Within DFT-r2SCAN, tetragonal Au-Pd-Cu-Sn compound AuPdCuSn (#119) is found to have a near-Fermi-level density of states (DOS, window half-width ≈ 0.2 eV) of 0.347 states/eV per atom, a Fermi-surface average of vF of 10.04 10⁵ m/s, a directionally averaged bare plasma frequency of 7.653 eV, an intraband plasma frequency ωp (E ∥ ab) of 7.303 eV, a Drude plasma energy ħω_p along the c axis of 8.310 eV and a directionally averaged resistivity–mean free path product of 8.710 10⁻¹⁶ Ω m².

Within rVV10, TiSe2I2 (C2/m) is found to have a V/N of 30.5 A^3/atom.

rhombohedral ordered Mg0.5Cd0.5O (#160) was studied in DFT (LDA), where its formation energy from the elements equals -2.00 eV/atom.

Within DFT-r2SCAN, orthorhombic manganese iron boride (MnFeB2) (#38) (+1.5% biaxial strain in the (001) plane) is found to have a magnetization M of 1.13 Bohr magnetons per atom. In the lab, unstrained MnFeB2 (alloy, Pnma) shows a saturation moment per atom of 0.6816 μB (magnetometry).

Ti4TaMo3Al2 (P4mm) was studied in DFT-PBEsol, where its lowest Γ-point phonon frequency excluding acoustic modes (imaginary reported as negative) equals 45.74 1/cm, its phonon-limited in-plane resistivity ρab at 300 K equals 27.87 micro-ohm cm, its phonon-limited electrical resistivity ρc at 300 K equals 148.2 micro-ohm cm, its electron-phonon coupling strength λ equals 0.590 and its mean free path of electrons at 300 K equals 3.507 nm.

NbCu2 (I4/mmm) was studied in BEEF-vdW, where its in-plane ρ0 × λ (⊥ c) equals 5.567 10⁻¹⁶ Ω m² and its ρλ along the c-axis equals 9.080 10⁻¹⁶ Ω m².

Within mBEEF, tetragonal lead mercury zinc selenide (PbHg2Zn2Se5) (#119) is found to have an average electron effective mass of 0.15 m₀.

cubic Pt-Mg compound Pt3Mg (#221) was studied in rSCAN, where its formation energy from the elements equals -0.61 eV/atom. As measured, it has a formation enthalpy of -178 kJ/mol (powder, 298 K, solution calorimetry in tin).